DFT results

formula & space group & case & method & remark & result & experimental value \\
\hline
Cu$_{2}$CdGeTeSe$_{3}$ & Cm & - & HSE06 with spin-orbit coupling & - & theoretical bandgap energy 0.67 eV & - \\
ZnBeSi$_{2}$N$_{4}$ & Pc & - & HSE & - & theoretical min. direct gap 6.15 eV; density 4.17 g/cm3; formation energy with respect to competing phases 34 meV atom⁻¹ & - \\
InB$_{3}$O$_{5}$ & P2$_{1}$2$_{1}$2$_{1}$ & - & HSE & - & theoretical min. direct gap 1.32 eV; theoretical band gap including spin-orbit coupling 1.34 eV; density 3.18 g/cm3; formation energy with respect to competing phases -9 meV atom⁻¹ & - \\
BaLa2Ga2Si3 & R-3m & - & r2SCAN+rVV10 & - & magnetic moment 0.00 μ_B/atom & - \\
Ca$_{3}$Zn$_{4}$ & Immm & - & r²SCAN & - & magnetic moment 0.00 μ_B/atom & - \\
Cs$_{7}$Pd$_{12}$S$_{16}$ & Pmm2 & - & r²SCAN & - & density 4.66 g/cm3; formation energy with respect to competing phases 23 meV atom⁻¹; cohesion energy 3.72 eV atom⁻¹; Fermi-level density of states 0.52 per eV per atom & - \\
Ba2Sr3Sc4Rh2Si2O10 & I4/mmm & - & GGA-PBEsol & - & γ (most stable face and termination) 0.25 J/m²; work function of the most stable termination of the lowest-energy surface 3.31 eV & - \\
CaYNiGa$_{3}$ & I$\bar{4}$m2 & - & GGA-PBEsol & - & density 5.51 g/cm3; formation energy with respect to competing phases 21 meV atom⁻¹; Fermi-level density of states 0.60 per eV per atom & - \\
Ac$_{6}$WO$_{12}$ & R$\bar{3}$ & - & r²SCAN & - & density 8.62 g/cm3; cohesion energy 6.76 eV atom⁻¹ & - \\
Mg$_{5}$Zn$_{5}$Te$_{6}$Se$_{4}$ & P$\bar{4}$m2 & - & HSE & - & formation enthalpy -0.97 eV atom⁻¹ & - \\
(NH$_{4}$)$_{3}$MgZn$_{4}$Ga$_{2}$F$_{15}$ & C2 & - & HSEsol & - & formation enthalpy -1.75 eV atom⁻¹ & - \\
La$_{3}$YMg$_{2}$Te$_{2}$Se$_{6}$ & P2$_{1}$/c & - & r²SCAN & - & density 4.88 g/cm3; formation energy with respect to competing phases 71 meV atom⁻¹; cohesion energy 4.68 eV atom⁻¹ & - \\
ScHf$_{6}$TaGe$_{16}$ & P1 & - & r²SCAN & - & modulus of rigidity (G) 74 GPa; E-modulus 184 GPa & - \\
Y$_{2}$Te$_{3}$ (yttrium(III) telluride) & Ia$\bar{3}$ & - & r2SCAN+rVV10 & - & formation enthalpy -1.63 eV atom⁻¹ & - \\
Ca$_{3}$N$_{4}$ & P$\bar{1}$ & - & HSE & - & theoretical min. direct gap 1.34 eV & - \\
Pt2ZrAl & P63/mmc & (10-16) surface & r²SCAN & - & surface formation energy 2.04 J/m² & - \\
Zr$_{3}$Ir$_{3}$GaSi$_{2}$ & P$\bar{6}$2m & (20$\bar{2}$1) slab & GGA-PBEsol & - & surface formation energy 2.27 J/m² & - \\
PdIn & Pm$\bar{3}$m & - & r²SCAN & - & density 10.53 g/cm3; cohesion energy 3.82 eV atom⁻¹; Fermi-level density of states 0.31 per eV per atom & - \\
La$_{2}$Y$_{3}$TaWO$_{12}$ & C2 & - & r²SCAN & - & theoretical min. direct gap 1.56 eV & - \\
Ti18S19 & Cm & - & r²SCAN & - & bulk modulus 138 GPa & - \\
Li$_{23}$N$_{8}$H & Pmn2$_{1}$ & - & HSE & - & magnetic moment 0.00 μ_B/atom & - \\
AcThB$_{4}$C$_{2}$ & R$\bar{3}$m & - & r²SCAN & - & bulk modulus 153 GPa & - \\
MgAl$_{2}$O$_{4}$ (magnesium aluminate) & P2/c & - & r²SCAN & - & magnetic moment 0.00 μ_B/atom & - \\
magnesite (MgCO3) & R-3c & - & r²SCAN & - & volume per atom 9.3 A^3/atom & volume 9.31 Å³/atom (diffraction) \\
Mn$_{2}$Pd$_{5}$Pb & C2/m & (001) slab & r²SCAN & on (001), next to Pd & kinetic barrier to dissociation of surface-bound H$_{2}$S with the r2SCAN meta-GGA 0.26 eV; r2SCAN transition-state energy for H$_{2}$S dissociation -0.01 eV; E$_{ads}$(dissociated H$_{2}$S, adjacent fragments, r2SCAN) -0.73 eV & - \\
Ni2Cr3O12 & P21/c & (011) surface, on: cation & r²SCAN & - & E$_{ads}$ (CO, metal/metalloid ion site) -0.71 eV; E$_{ads}$ (H$_{2}$O, metal/metalloid ion site) -1.12 eV & - \\
Ca$_{3}$TeSe$_{2}$ & Pmmn & - & r2SCAN+rVV10 & - & volume per atom 27.8 A^3/atom & - \\
Ni$_{4}$Ga$_{3}$Ge & Im$\bar{3}$m & - & r²SCAN & - & volume per atom 12.0 A^3/atom & - \\
BaCuAs & P6$_{3}$/mmc & - & r2SCAN+rVV10 & - & Debye average elastic wave velocity (v$_{m}$) 2.78 km/s; maximum sound velocity over all directions 4.43 km/s; lowest elastic wave velocity along any direction 2.40 km/s; polycrystalline acoustic impedance 26.4 MRayl; Cahill minimum thermal conductivity κ$_{min}$ at 300 K 0.58 W/(m K) & - \\
LiGaGeO$_{4}$ & R3 & (10$\bar{1}$0) slab & r²SCAN & - & surface formation energy 1.29 J/m² & - \\
Hf$_{3}$SnO$_{8}$ & P2 & (10$\bar{1}$) slab & r²SCAN & - & surface formation energy 2.16 J/m² & - \\
Hf2C & R-3m & - & RPA on RPBE's orbitals, for r2SCAN's lowest face & - & surface formation energy calculated within the random-phase approximation (RPA) 1.96 J/m² & - \\